InGa2P3 (C2)
functional: GW (G0W0 from r2SCAN)
remark: doubtful: the k-mesh, or the interpolation on it, may be too coarse
theoretical maximum bandgap in the neighbourhood of the Fermi energy: 1.941 eV
theoretical ε(lowest unoccupied) − ε(highest occupied): 1.941 eV

Ca3MoO6 (R-3), substitutional Ta impurity at the Mo site (TaMo) (site 2 of 2), substituted fraction x = 1/4
functional: vdW-DF2
theoretical maximum bandgap in the neighbourhood of the Fermi energy: 2.521 eV
theoretical ε(lowest unoccupied) − ε(highest occupied): 0.015 eV

SrZnC2N4 (P2_1/m), substitutional Si impurity at the C site (SiC) (site 1 of 2), substituted fraction x = 1/8
functional: DFT-HSE06
remark: doubtful: the cell isn't fully relaxed
theoretical maximum bandgap in the neighbourhood of the Fermi energy: 3.057 eV
theoretical ε(lowest unoccupied) − ε(highest occupied): 3.057 eV

BaOsF6 (R-3m)
functional: DFT-PBEsol
theoretical maximum bandgap in the neighbourhood of the Fermi energy: 2.269 eV
theoretical ε(lowest unoccupied) − ε(highest occupied): 0.027 eV

orthorhombic CuGeO3, substitutional Al impurity at the Cu site (AlCu), substituted fraction x = 1/8
functional: BEEF-vdW
remark: not the ground state; doubtful
theoretical maximum bandgap in the neighbourhood of the Fermi energy: 0.334 eV
theoretical ε(lowest unoccupied) − ε(highest occupied): 0.000 eV
measured: undoped CuGeO3 (Pmma): optical gap = 3.5 eV (roughly, at an unstated temperature, from the absorption edge)

ScInAl2N4 (P3m1), neutral Li interstitial defect (Li_i), periodic cell with 32 atoms
functional: DFT-r2SCAN
theoretical maximum bandgap in the neighbourhood of the Fermi energy: 2.145 eV
theoretical ε(lowest unoccupied) − ε(highest occupied): 0.000 eV

K3NaAu2Bi2 (Pm)
functional: DFT-HSE06
theoretical maximum bandgap in the neighbourhood of the Fermi energy: 1.073 eV
theoretical ε(lowest unoccupied) − ε(highest occupied): 1.073 eV

AlBN2 (P-4m2), neutral N vacancy (next to 4 Al), 32-atom cell
functional: DD-r2SCANH
remark: doubtful
theoretical maximum bandgap in the neighbourhood of the Fermi energy: 2.141 eV

ZnGeO3 ilmenite, substitutional Au impurity at the Ge site (AuGe), substituted fraction x = 1/8
functional: DFT-PBEsol
remark: doubtful
theoretical maximum bandgap in the neighbourhood of the Fermi energy: 1.161 eV

rhombohedral double perovskite Ba2BiTaO6, substitutional Na impurity at the Bi site (NaBi), substituted fraction x = 1/4
functional: DFT-r2SCAN
remark: doubtful
theoretical maximum bandgap in the neighbourhood of the Fermi energy: 2.796 eV
theoretical ε(lowest unoccupied) − ε(highest occupied): 0.000 eV
measured: Ba2BiTaO6 (R-3): band gap = 3.2 eV (film, 40 nm, optical absorption)

Cs3HSe2O8 phase III, substitutional Rb impurity at the Cs site (RbCs) (9-fold site), substituted fraction x = 1/6
functional: DD-RSH-CAM
remark: doubtful: the cells may differ in a second way, such as a distortion that only some of them made, so their differences needn't come from the stated change
theoretical maximum bandgap in the neighbourhood of the Fermi energy: 8.854 eV
theoretical ε(lowest unoccupied) − ε(highest occupied): 8.854 eV

SnSi4C5 (R3m)
functional: GFN1-xTB (tight binding)
theoretical maximum bandgap in the neighbourhood of the Fermi energy: 1.845 eV
theoretical ε(lowest unoccupied) − ε(highest occupied): 1.845 eV

1:2 ordered perovskite Ba3CaTa2O9, substitutional S impurity at the O site (SO) (next to 1 Ta), S doping level: 3.7%
functional: r2SCANh
theoretical maximum bandgap in the neighbourhood of the Fermi energy: 4.144 eV
theoretical ε(lowest unoccupied) − ε(highest occupied): 4.144 eV

RbNbCl6 (R-3m), Cs substituting for Rb, 12.5% Cs
functional: DFT-HSE06
theoretical maximum bandgap in the neighbourhood of the Fermi energy: 3.261 eV
theoretical ε(lowest unoccupied) − ε(highest occupied): 3.261 eV

Bi3PS3 (P2_1/m)
functional: DFT-HSE06
theoretical maximum bandgap in the neighbourhood of the Fermi energy: 1.002 eV
theoretical ε(lowest unoccupied) − ε(highest occupied): 1.002 eV

half-Heusler HfIrSb
functional: HISS
theoretical maximum bandgap in the neighbourhood of the Fermi energy: 1.852 eV
theoretical ε(lowest unoccupied) − ε(highest occupied): 1.852 eV